{"formula": "Hf3SnO8", "sg": "I-42m", "xc": "PBEsol", "volume [Å³ per atom]": 11.1}
{"formula": "BaCoIn3", "sg": "Pm-3m", "xc": "SOGGA", "volume [Å³ per atom]": 24.5}
{"formula": "Cs2ZnGeCl6", "sg": "Fm-3m", "xc": "HSE06", "volume [Å³ per atom]": 27.7}
{"formula": "nickel monosilicide", "sg": "I4_1/amd", "observed": "NiSi (Pnma): volume = 12.10 Å³/atom (diffraction)", "xc": "HSE06", "volume [Å³ per atom]": 11.0}
{"formula": "MoGeSi", "sg": "C2/c", "xc": "r²SCAN+SOC", "volume [Å³ per atom]": 14.2}
{"formula": "Be4TeO3", "sg": "Amm2", "xc": "PBEsol", "volume [Å³ per atom]": 10.3}
{"formula": "TiNbC", "sg": "I4_1md", "xc": "r2SCAN", "volume [Å³ per atom]": 13.6}
{"formula": "LaAuGe", "sg": "P-6m2", "observed": "LaAuGe (P63mc): volume = 23.45 Å³/atom (diffraction)", "xc": "optB86b-vdW+U", "volume [Å³ per atom]": 23.8}
{"formula": "nickel nitride", "sg": "P6_322", "case": "-1.2% (10-10) biaxial strain", "xc": "BEEF-vdW", "volume [Å³ per atom]": 10.0}
{"formula": "YZrTi2P2", "sg": "I4mm", "xc": "PET-OMat-S (machine-learned potential)", "volume [Å³ per atom]": 17.7}
{"formula": "HfZr5Al3N3", "sg": "Cm", "xc": "r2SCAN", "volume [Å³ per atom]": 16.3}
{"formula": "Ti2SSe2Te", "sg": "P3m1", "xc": "rVV10", "volume [Å³ per atom]": 23.2}
{"formula": "L21 VNi2Sn", "observed": "volume = 13.74 Å³/atom (diffraction)", "xc": "rMS-RPBEl", "volume [Å³ per atom]": 13.7}
{"formula": "GaAlNAs", "sg": "R3m", "xc": "BEEF-vdW", "volume [Å³ per atom]": 17.1}
{"formula": "AgAuNi10", "sg": "C2/m", "xc": "r2SCAN", "remark": "doubtful", "volume [Å³ per atom]": 11.7}
{"formula": "Cu2SiTe3", "sg": "Cm", "xc": "BEEF-vdW", "volume [Å³ per atom]": 27.4}